Simulation summary

When rhombohedral AgSiBO4 in No. 166 is calculated with HSE06, the calculated energy band gap is 4.0 eV.
We ran HSE06 with spin-orbit coupling on trigonal Ge2Sb2Te2Se3 in No. 164 and found that its calculated energy band gap is 0.3 eV. In the lab, Ge2Sb2Te2Se3 (alloy, R-3m) shows a band gap of 0.7 eV (film, FTIR reflectance and ellipsometry).
When tetragonal BaGa2Te4 in No. 97 is calculated with HSE06, the calculated minimum direct band gap is 1.58 eV.
When K3Co2F7 in I4/mmm is calculated with r2SCAN+U, the net magnetization is 0.0 Bohr magnetons per atom.
When monoclinic Co3O2F4 in No. 12 is calculated with r2SCAN, the ΔH_f is -1.8 eV atom⁻¹.
When orthorhombic TaOsP in No. 62 is calculated with PBE, the theoretical density is 15.44 g cm⁻³, the decomposition energy ΔE_d (compound minus competing phases) is 75 meV/atom, the cohesive energy per atom is 7.24 eV atom⁻¹ and the DOS at E_F is 0.25 per eV per atom.
We ran r2SCAN on cubic Ru3Sn in No. 223 and found that its volume per atom is 16 Å3/atom.
When orthorhombic CsAgCdS2 in No. 67 is calculated with r2SCAN+rVV10, the shear modulus of elasticity is 11 GPa and the Young's modulus is 29 GPa.
We ran r2SCAN on tetragonal UAu2Al2 in No. 129 and found that its ΔH_f is -0.5 eV atom⁻¹.
When orthorhombic V2TcO7 in No. 65 is calculated with r2SCAN+U, the calculated minimum direct band gap is 0.55 eV.
We ran r2SCAN+U on orthorhombic CuVF7 in No. 63 and found that its ΔH_f is -2.4 eV atom⁻¹.
When monoclinic LiTlCd2O4 in No. 8 is calculated with a search for the first decomposition (r2SCAN), in part estimated by learned potentials, the relative mass loss Δm/m_0 for the first O2 release step is 1.9 %.